First-principles data

| Formula | Symmetry | System | Method | Remark | Cell volume per atom [Å³ per atom] | expt. |
|---|---|---|---|---|---|---|
| orthorhombic NbKO₃ | - | - | vdW-DF3-opt2 | - | 13.0 | volume 12.94 Å³/atom (diffraction) |
| Fe₂V | Immm | - | r2SCAN meta-GGA | doubtful | 12.3 | - |
| PtSrTeO₆ | P312 | ε_biax = -1.5% in the (0001) plane | r2SCAN+D3(BJ) | - | 13.9 | - |
| B1 PbS | - | - | DFT-LDA | - | 24.8 | volume 26.15 Å³/atom (diffraction) |